Calculated properties

Zr₂InN in R3m / DFT-HSE06 (remark: without LO-TO splitting) / highest-frequency Γ mode without LO–TO splitting 520 cm^-1
Y₂SiSe in P4/mmm / DFT-HSE06 (remark: doubtful: it includes the strain energy of another functional's geometry) / formation energy per atom -1.5 eV atom⁻¹
Ti₅WCu₂ in I4/mmm / PET-OMat-S (machine-learned potential) / formation energy per atom 0.0 eV atom⁻¹
MgCd2S2Te in P3m1, at 3 GPa / GW (G0W0@PBE) / theoretical direct band gap 0.803 eV
MgSc₂GeO₆ in P-3m1, (0001) in-plane biaxial strain of +1.6% / M05-2X / theoretical direct band gap 3.527 eV
Ti₄HfRu in P4/mmm / r2SCAN+rVV10 / electronic density of states near the Fermi level (within about 0.2 eV) 1.107 states/eV per atom
CuGa₂AsSe₂ in I-4m2 / DFT-PBEsol (remark: without LO-TO splitting) / highest-frequency Γ mode without LO–TO splitting 264 cm^-1
Li3PS3 in R3m / DFT-HSE06 / formation energy per atom -1.0 eV atom⁻¹
Ca₂Pd₃Sb in R-3m / PBEsol+SOC (remark: doubtful: it includes the strain energy of another functional's geometry) / formation energy per atom -0.8 eV atom⁻¹
CdAl₂Te₄ in P-42m, cell parameters taken from ZnAl₂Te₄ / B3LYP / theoretical direct band gap 2.651 eV
Mg₂Cd₅S₇ in R3m / DFT-r2SCAN / cell volume per atom 25 Å³/atom
Te in P3₁21, ε_[0001] = +1%, uniaxial / DFT-r2SCAN (remark: without LO-TO splitting) / highest-frequency Γ mode without LO–TO splitting 142 cm^-1 [measured: unstrained Te (P3221): highest zone-centre phonon = 141 cm⁻¹ (Raman at room temperature)]
HfTiSi4C6 in Cm / DFT-PBEsol (remark: without LO-TO splitting) / highest-frequency Γ mode without LO–TO splitting 798 cm^-1
Rb2Na2HfTe4 in C222 / rev-vdW-DF2 / harmonic average of the effective mass of holes over crystal directions 0.833 mₑ
Rb₂CaMgAs₂ in P-4m2 / TPSSh / theoretical E_gap 1.8 eV
MgInAlSe₃S in P1 / optB88-vdW (remark: doubtful) / harmonic average of the effective mass of holes over crystal directions 1.029 mₑ
MoAu in P2₁/m / DFT-r2SCAN (remark: without LO-TO splitting) / highest-frequency Γ mode without LO–TO splitting 265 cm^-1
LaYO₂H₂ in P-4m2, (1+1) SL / r2SCAN+D3(BJ) / static k value 16
Al2Se5 in I4/m / rMGGAC / electron effective mass m* 0.73 mₑ
Ba₂LaPt₃Sn₃ in R32 / WC / electronic density of states near the Fermi level (within about 0.4 eV) 0.720 states/eV per atom
ordered Al₀.₂₅In₀.₇₅As₀.₂₅Sb₀.₇₅ in Cm / PET-OMat-S (machine-learned potential) / K_0 42 GPa
Al2CO in P-4m2 / DFT-PBEsol / cell volume per atom 11 Å³/atom
SrPt₃In₂ in P6/mmm, cell parameters taken from SrPt₃Al₂ / rev-vdW-DF2 (remark: without LO-TO splitting) / highest-frequency Γ mode without LO–TO splitting 320 cm^-1
ScZrGa4 in F-43m / DFT-PBEsol (remark: doubtful: two programs disagree under PBEsol) / electrical resistivity at 300 K 28 μΩ·cm
LaCaAuAg in F-43m / DFT-r2SCAN / electronic density of states near the Fermi level (within about 0.2 eV) 0.710 states/eV per atom / avg. Fermi velocity v_F 4.756 10⁵ m/s / direction-averaged Drude plasma frequency 4.590 eV / directionally averaged resistivity–mean free path product 12.94 10⁻¹⁶ Ω m²
ScZr4 in I4/m / PET-OMAD-S (machine-learned potential) / cell volume per atom 22 Å³/atom
Sc₃ZnAl₂ in P4/mmm, (110) in-plane biaxial strain of +1.5% / HSEsol / theoretical E_gap 0.0 eV
ordered Mg₀.₁₂₅Cd₀.₈₇₅O in P3m1 / PET-OMat-S (machine-learned potential) / cell volume per atom 16 Å³/atom
Ca₂Pt₃Si in R-3m / DFT-PBEsol / resistivity–mean free path product in the basal plane 18.56 10⁻¹⁶ Ω m² / c-axis resistivity–mean free path product 7.898 10⁻¹⁶ Ω m² / Poisson's ratio (Voigt–Reuss–Hill average) 0.314 / polycrystalline longitudinal sound velocity 4.453 km/s / isotropic aggregate V_S 2.320 km/s / elastic-constant Debye temperature T_D 297.2 K
Cs₂HfBr₂I₄ in C2/m / PET-OMat-S (machine-learned potential) / formation energy per atom -1.5 eV atom⁻¹
Zn₂Ge in Fm-3m, cell parameters taken from Zn₂Si / DFT-r2SCAN (remark: without LO-TO splitting) / highest-frequency Γ mode without LO–TO splitting 189 cm^-1
MgGeO2 in P63mc / rVV10 (remark: doubtful) / harmonic average of the effective mass of holes over crystal directions 1.254 mₑ